compound  symmetry  system  method  V/N [Å3/atom]  experimental value
Au2Zn  Cmc2_1  -  PBEsol  16.4  -
BaAg2Ga  R-3m  -  r2SCAN  26.6  -
WV5N3  P3m1  -  vdW-DF2  11.5  -
GaAl3BAs5  R3m  -  PBEsol  21.0  -
VNi6Bi  P4/mmm  -1% biaxial strain in the (001) plane  HSE06  12.1  -
TeSeO6  R-3  -  r2SCAN  10.4  -
CaAl2Te4  I422  -  LDA  29.2  -
SbNS2F6  C2/m  at 3 GPa  PET-OMat-S+D3(BJ) (machine-learned potential)  14.8  -
Ti5WCu2  I4/mmm  -  r2SCAN  15.4  -
hexagonal WC  P-6m2  -3% biaxial strain in the (11-20) plane  OFR2  10.0  unstrained WC (P-6m2): volume 10.38 Å³/atom (300 K, diffraction)
Pb3Sn2S3Se2  R3m  at 2 GPa  revPBE0+SOC  26.5  -
HfTaNi4Si4  Cmmm  -  optPBE-vdW  13.4  -
Zr4CN  Cmmm  +1% biaxial strain in the (010) plane  optB86b-vdW  16.7  -
Sc2CoAg  P4/mmm  at 6 GPa  r2SCAN  16.8  -
AlB5N6  P3m1  +1.5% biaxial strain in the (0001) plane  GFN1-xTB (tight binding)  6.9  -
Si2GeC  Cm  -  HSE06  13.4  -
Hg2Zn2SeTe3  P-4m2  -  BEEF-vdW  32.4  -
MgPd2Sb  Immm  -  GAM  17.6  -
MgLaZn2In  I-4m2  -  LDA  21.3  -
Sr2Pd  I4/mmm  -  r2SCAN+SOC  34.7  -
V3B4  Immm  -  HSE06  8.3  volume 8.52 Å³/atom (diffraction)
ZrAg2In  F-43m  -  PBEsol  18.9  -
Ba3MgAg2  P4/mmm  -  HISS  37.9  -
MgGeTe2  R-3m  -  PBEsol  26.0  -
AlScN2  C2/m  +1.5% biaxial strain in the (100) plane  PBEsol  10.1  -
B2AsN  P-4m2  +1% biaxial strain in the (001) plane  SG4  9.5  -
LiIBr2  P63/mmc  -  BEEF-vdW  32.9  -
AuBO2  Cc  -  MACE-MPA-0 (machine-learned potential)  16.0  -
TaRu2In  P4/mmm  -  HSE06  16.0  -
Rh3Ir  Pm-3m  -  LDA  13.4  -
InGa4Sb5  I-4m2  -  r2SCAN  30.1  -
CrSnO2  P6_3/mmc  -0.75% biaxial strain in the (11-20) plane  HSE06  13.1  -